First-principles data

According to HISS, Sn5Mg2S5Se2 in R3m, #160 ((10-10) biaxial strain, ε = -2.4%) has a computed bandgap of 0.00 eV. At the rSCAN level, TiS2 in P63/mmc, #194 (remark: doubtful: it includes the strain energy of another functional's geometry) shows a ΔE (vs. C2/m phase) of -9.70 meV atom⁻¹. At the hybrid DFT (HSE06) level, SnTa2O6 in C2/c, #15 ([010] axis strained uniaxially by -1%) shows a unit-cell edge length a of 17.33 Å, a unit-cell edge length b of 4.817 Å, a c lattice constant of 5.588 Å, a D_calc of 8.214 g/cm3, a nearest-neighbor distance averaged over all atoms of 1.928 Å and a shortest Ta–X distance (X in the first shell) of 1.866 Å. According to vdW-DF2, CoSn2 in I4/mcm (-0.8% biaxial strain in the (100) plane) has a density of states within about 0.2 eV of the Fermi energy of 0.692 states/eV per atom, an E_strained − E_unstrained of 1.141 meV atom⁻¹ and an average in-plane stress (σxx + σyy)/2 (tensile > 0) of -1.169 GPa. At the HSE12s level, AgRh7 in Fm-3m, #225 shows a ν (Hill average) of 0.296, an aggregate compressional wave velocity VP of 5.814 km/s, a polycrystalline transverse sound velocity of 3.131 km/s and a ΘD (elastic) of 433.7 K. At the PET-OMat-S (machine-learned potential) level, MgMo3 in Pm-3n, #223 (cell parameters taken from Mo3Zn) shows a B0 of 216 GPa. At the PBEsol+DMFT level, Ni4PtFe3 in C2/m, #12 ((010) biaxial strain, ε = -3%) shows a highest long-lived on-site d-electron moment in the paramagnetic (PM) phase of 2.296 μ_B and a maximum short-time (τ = 0) d-shell moment of 2.615 μ_B. At the DFT-PBEsol level, HfCe2O6 in P-3m1, #164 shows a unit-cell edge length a of 3.754 Å, a c lattice constant of 9.085 Å, a D_calc of 8.305 g/cm3 and a nearest-neighbor distance averaged over all atoms of 2.238 Å. According to WC, Sc2GeO5 in C2/c, #15 ([010] axis strained uniaxially by +2%) (remark: doubtful) has a directionally averaged hole effective mass (harmonic mean) of 2.634 mₑ. According to EV93, ZnAu2SiSeTe3 in P1, #1 (remark: doubtful) has a conduction-band effective mass of 0.37 mₑ. At the DFT (r2SCAN) level, HgCd4Te2Se3 in Cm, #8 ((100) biaxial strain, ε = +3%) (remark: doubtful: the gap is so narrow that the bands may be crossed or inverted) shows a computed direct band gap of 0.099 eV. At the SOGGA level, CeMn3B2 in P6/mmm shows a net spin moment of 0.65 μB/atom. At the WC level, SnCs2Cl3Br in I4mm, #107 shows a computed bandgap of 1.29 eV. At the DFT (r2SCAN) level, SnAu2Sb in P4/mmm, #123 shows a unit-cell edge length a of 4.028 Å, a c lattice constant of 5.701 Å, a D_calc of 11.39 g/cm3 and a nearest-neighbor distance averaged over all atoms of 2.848 Å. According to r2SCAN+SOC, Sn2InLu in P4/nmm, #129 has a mean atomic volume of 24.5 Å³ per atom. At the hybrid DFT (HSE06) level, In3Ru in P42/mnm, #136 ([100] axis strained uniaxially by +0.5%) shows a c lattice constant of 7.250 Å, a D_calc of 8.279 g/cm3, a nearest-neighbor distance averaged over all atoms of 2.666 Å, a shortest In–X distance (X in the first shell) of 2.651 Å, a maximum distance from In to its first-shell neighbors of 2.781 Å and an average lateral strain of -0.164 %. Experimentally, unstrained In3Ru (P42/mnm) has a = 7.003, c = 7.247 Å (diffraction). According to DFT (r2SCAN), AuCs2As in Cmcm, #63 has a directionally averaged hole effective mass (harmonic mean) of 0.982 mₑ, a Voigt–Reuss–Hill shear modulus of 5.81 GPa, a Hill-averaged Young's modulus of 15.70 GPa, a ν (Hill average) of 0.352 and an aggregate compressional wave velocity VP of 2.057 km/s. At the DFT-PBEsol level, Mn5B2 in C2/c, #15 ([010] axis strained uniaxially by +1%) shows a maximum distance from Mn to its first-shell neighbors of 2.131 Å and an average lateral strain of -0.321 %. According to LDA (VWN), Pb2SeS in P4/mmm, #123 (applied [001]–[110] shear of +1.5%) has a computed direct band gap of 0.160 eV. Measurements on unstrained PbS0.5Se0.5 (alloy, Fm-3m) find a band gap of 0.33 eV (300 K). At the DFT (r2SCAN) level, Ni5Cd in P-62m, #189 shows a computed bandgap of 0.00 eV. At the DSH level, PbUBa2O6 in Fm-3m, #225 shows a computed bandgap of 3.27 eV. According to DFT (r2SCAN), In2Au3Pd2Ni2 in P-1, #2 (P-1 ordered phase, 57% dissimilar pairs) has a D_calc of 13.37 g/cm3, a nearest-neighbor distance averaged over all atoms of 2.695 Å, a unit-cell edge length a of 4.660 Å, a unit-cell edge length b of 7.502 Å and a c lattice constant of 8.910 Å. At the DFT-PBEsol level, CsCl-type CoSi ([111] axis strained uniaxially by -0.5%) shows a mean atomic volume of 10.4 Å³ per atom. According to PBEsol+DMFT, MgPd5In2 in I4/mmm has a computed bandgap of 0.00 eV. According to PET-OMat-S (machine-learned potential), CuPt5 in P4/mmm, #123 has a Voigt–Reuss–Hill shear modulus of 54.27 GPa, a Hill-averaged Young's modulus of 150.3 GPa, an elastic stiffness c11 of 332.0 GPa, an elastic stiffness c12 of 141.4 GPa, an elastic stiffness c13 of 193.1 GPa and an elastic stiffness c33 of 248.4 GPa. At the DFT-PBEsol level, LiScRhSb in F-43m shows an elastic stiffness c44 of 85.86 GPa, a ν (Hill average) of 0.278, an aggregate compressional wave velocity VP of 5.314 km/s, a polycrystalline transverse sound velocity of 2.946 km/s and a ΘD (elastic) of 387.1 K. At the SevenNet-l3i5 (machine-learned potential) level, W2Ir3Pt3 in P-6m2 shows a ΔEf of -0.28 eV atom⁻¹. According to DFT (r2SCAN), WTaS5 in C2/c, #15 (at 4.5 gigapascals) has a unit-cell edge length a of 9.927 Å, a unit-cell edge length b of 7.276 Å, a c lattice constant of 8.583 Å, a D_calc of 6.079 g/cm3, a nearest-neighbor distance averaged over all atoms of 2.315 Å and a shortest S–X distance (X in the first shell) of 2.286 Å. At the SCAN+rVV10 level, GaAl5P5As in Pmm2, #25 (applied [001]–[010] shear of +4.5%) shows a directionally averaged hole effective mass (harmonic mean) of 0.336 mₑ. At the DFT (r2SCAN) level, Ti5In3 in Cmmm shows a B0 of 108 GPa. At the DFT (LDA) level, TiS3 in P21/m, #11 (applied [100]–[010] shear of +3.6%) shows an E_strained − E_unstrained of 1.997 meV atom⁻¹ and a shear stress τ of 1.081 GPa. According to r2SCAN+rVV10, C7H6P2 in P21 has a conduction-band effective mass of 2.59 mₑ.